{"formula": "KO6ScTi2", "sg": "Amm2", "xc": "SevenNet-0 (machine-learned potential)", "lowest optical phonon at the zone centre (negative if imaginary) [cm⁻¹]": -94.82}
{"formula": "cubic cadmium fluoride", "xc": "GW (G₀W₀@PBE)", "theoretical smallest direct gap [eV]": 6.364, "expt.": "smallest direct gap = 8.7 eV"}